Formula; Space group; Theory; Theoretical band gap [eV]; expt.
LiMgGeSi2N5; P21; DD-r2SCANH with spin-orbit coupling; 5.9; -
KTl2La3Se6; P-3m1; HSE; 2.4; -
BaLa2MnS5; I4/mcm; HSE; 2.3; -
BaPbHf2Ge3O12; P212121; HSE; 5.8; -
Li3Nb4O7F; P63mc; HSE; 1.8; -
CoAu2AlO4; R-3m; HSE; 1.7; -
Zn2NCl; Pna21; r²SCAN; 2.6; band gap 3.21 eV
KGaBiSb2As; Pnma; HSE; 0.6; -
Mg2HgSe3; Cc; HSE06 with spin-orbit coupling; 2.1; -
CaScO(BO3); Pnma; DD-RSH-CAM; 8.3; -
Sr3Ca3Pb2O8; R3m; HSE; 2.4; -
K3LiGeO4; Pbca; r²SCAN; 3.8; -
CdZnSnTe4; I-4; TASK; 1.4; -
Si3C2N6; R-3c; HSE; 3.0; -
SrAgInP2; P3m1; HSE; 0.0; -
Hf2(CN2)N2; P-3m1; DD-r2SCANH with spin-orbit coupling; 3.9; -
Y7Ta3O18; P-1; r2SCANh; 4.3; -
chalcopyrite copper gallium ditelluride; I-42d; r2SCAN+rVV10; 0.8; band gap 1.23 eV (chalcopyrite)
Zn4In5RhV2O18; C2/m; HSE; 2.9; -
trisodium arsenide (Na3As); Fm-3m; r2SCANh; 1.2; -
CoSc2Ta3O6F12; P-3; HSE; 2.3; -
orthorhombic silicon(IV) sulfide; -; HSE06+D3; 3.8; -
NaCu3S2; R-3m; DD-r2SCANH with spin-orbit coupling; 1.9; -
gallium antimonate (GaSbO4); I41md; r²SCAN; 1.7; -
Ag2BeSnS4; I-42m; TASK; 1.3; -
Mg4HfN4; P-3m1; HSE; 0.0; -
CsRbPb2; I41/acd; HSE; 0.8; -
W3O8; Cmmm; r2SCAN+U; 0.5; -
bismuth sesquioxide (Bi2O3); Fd-3m; r²SCAN; 3.2; Bi2O3 (α, monoclinic, P21/c): band gap 2.85 eV
In2Ge2O6F; Fd-3m; r2SCAN+rVV10; 0.0; -
CaPt3O6; Cmmm; HSE; 1.1; -
dimagnesium tricarbide (Mg2C3); Pnnm; HSE; 2.4; -